Simulation summary

triclinic Pb6Y2HfSn2Te13 (#2) was studied in r2SCAN+rVV10, where its shear modulus equals 21 GPa and its Young's modulus equals 52 GPa.

The (01-15) surface of Ba4O3 (R-3m) was studied in r2SCAN+rVV10, where its work function equals 2.62 eV.

Within DFT (r2SCAN), orthorhombic BaIrIn4 (#51) is found to have a volume of 25.6 Å³ per atom. When it is measured, the volume is 25.03 Å³/atom (273 K, diffraction).

Within hybrid DFT (HSE06), triclinic (As4SeS2)(As4S3) (#1) is found to have a theoretical band gap of 2.69 eV.

Within r2SCAN+rVV10, monoclinic Rb4Na3LiCa8I24 (#8) is found to have a formation energy of -1.72 eV per atom.

Within r2SCAN+U+rVV10, the (10-1) surface plane of β′-MoO3 is found to have a surface energy of 0.66 J/m².

Within DFT (r2SCAN), monoclinic La2HgTiO6 (#14) is found to have a volume of 13.8 Å³ per atom.

Within HSEsol, triclinic Mg8Zn8Sn7Ge9AsN31 (#1) is found to have a formation energy of -0.38 eV per atom.

Within DFT (r2SCAN), Ta36InSi17C18 (P-6m2) is found to have a density of 12.23 g/cm³, an energy above competing phases of 84 meV/atom, a cohesive energy of 7.57 eV/atom and a states at Fermi level of 0.29 per eV per atom.

Within r2SCAN+rVV10, tetragonal LiPd2Al (#139) is found to have a formation energy of -0.79 eV per atom.

triclinic RbNaLi6Si8O20 (#1) was studied in r2SCAN+rVV10, where its density equals 2.46 g/cm³, its energy above competing phases equals 77 meV/atom and its cohesive energy equals 5.75 eV/atom.

Within DFT (r2SCAN), trigonal NaMg2Zr5N4 (#164) is found to have a formation energy of -1.28 eV per atom.